{"formula": "barium hydride BaH2", "sg": "Pnma", "case": "(100) face, film thickness 13.3 Å", "xc": "SCAN", "E_vac − E_CBM [eV]": 1.75}
{"formula": "ordered InP0.4As0.6", "sg": "R3m", "case": "(11-20) face, film thickness 6.5 Å", "xc": "r2SCAN", "E_vac − E_CBM [eV]": 4.40}
{"formula": "cadmium arsenide CdAs", "case": "thin film exposing the (010) face, thickness t ≈ 8 Å", "xc": "r2SCAN", "E_vac − E_CBM [eV]": 3.79}
{"formula": "GeSc2Te4", "sg": "I-4m2", "case": "(100) surface, 5.9 Å film", "xc": "PBE", "E_vac − E_CBM [eV]": 4.20}
{"formula": "Ge", "case": "(110) face, d_slab = 8.0 Å, hydrogen termination", "xc": "RPBE", "E_vac − E_CBM [eV]": 3.66}
{"formula": "Li4NH", "sg": "I41/a", "case": "(110) face, film thickness 6.8 Å", "xc": "PBEsol", "E_vac − E_CBM [eV]": 1.58}
{"formula": "lead tin oxide PbSn2O3", "sg": "Pmmn", "case": "ultrathin sheet, 1L", "xc": "HSE06@PBE", "E_vac − E_CBM [eV]": 1.97}
{"formula": "gallium antimonide GaSb", "case": "thin film exposing the (110) face, thickness t ≈ 9 Å", "xc": "HSE06@PBE", "E_vac − E_CBM [eV]": 3.86}
{"formula": "GeS", "sg": "R3m", "case": "(11-20) face, film thickness 15.0 Å", "xc": "HSEsol", "E_vac − E_CBM [eV]": 4.01, "experimental value": "GeS (Pnma): electron affinity = 4.11 eV (photoemission ionisation energy minus band gap)"}
{"formula": "indium aluminum phosphide InAl2P3", "sg": "Imm2", "case": "(100) face, film thickness 7.9 Å", "xc": "HSE06@PBE", "E_vac − E_CBM [eV]": 3.83}
{"formula": "ordered Ga0.6Al0.4Sb", "case": "thin film exposing the (11-20) face, slab thickness ca. 9 Å, Miller indices {110} in the underlying cubic lattice, Bi substitution at the outermost Sb positions", "xc": "PBE", "E_vac − E_CBM [eV]": 3.68}
{"formula": "NaH", "sg": "Fm-3m", "case": "(110) surface, 6.8 Å film", "xc": "PBE0@PBE", "E_vac − E_CBM [eV]": 0.81}
{"formula": "thortveitite-type Zn2V2O7", "case": "(110) face, film thickness 15.1 Å", "xc": "PBEsol", "E_vac − E_CBM [eV]": 5.26}
{"formula": "SiO2", "case": "thin film exposing the (001) face, thickness t ≈ 9 Å", "xc": "PBE", "E_vac − E_CBM [eV]": 4.34}
{"formula": "In2Sb2Te3Se3", "case": "ultrathin sheet", "xc": "LAK", "remark": "doubtful", "E_vac − E_CBM [eV]": 4.69}
{"formula": "tetragonal HfO2", "case": "(100) face, film thickness 7.2 Å", "xc": "r2SCAN", "E_vac − E_CBM [eV]": 1.94, "experimental value": "HfO2 (phase not stated): electron affinity = 2.5 eV"}
{"formula": "ordered Sc0.8In0.2N", "sg": "I4/m", "case": "(100) face, film thickness 3.6 Å", "xc": "PBE", "E_vac − E_CBM [eV]": 3.00}
{"formula": "wurtzite ZnS", "sg": "P63mc", "case": "(10-10) face, film thickness 13.1 Å", "xc": "HSE06@PBE", "E_vac − E_CBM [eV]": 3.31, "experimental value": "ZnS (phase not stated): electron affinity = 3.9 eV (300 K)"}
{"formula": "WSSe", "sg": "P-3m1", "case": "ultrathin sheet, 1L", "xc": "HSE06", "remark": "doubtful", "E_vac − E_CBM [eV]": 3.77}
{"formula": "lithium lutetium bismuth sulfide Li2LuBiS4", "sg": "C2/m", "case": "(010) face, film thickness 9.6 Å", "xc": "PW91", "E_vac − E_CBM [eV]": 3.67}
{"formula": "Pb6SeS5", "sg": "C2/m", "case": "(010) face, film thickness 19.2 Å", "xc": "HSE06", "E_vac − E_CBM [eV]": 3.93}
{"formula": "Ge2AsP", "case": "sheet", "xc": "rSCAN", "remark": "doubtful", "E_vac − E_CBM [eV]": 3.88}
{"formula": "magnesium oxide MgO", "case": "(110) face, film thickness 10.5 Å", "xc": "PBEsol", "E_vac − E_CBM [eV]": 2.74, "experimental value": "MgO (Fm-3m): electron affinity = 1 eV"}
{"formula": "KO4Cl", "sg": "Pnma", "case": "(001) face, film thickness 7.4 Å", "xc": "PBE+D3", "E_vac − E_CBM [eV]": 1.95}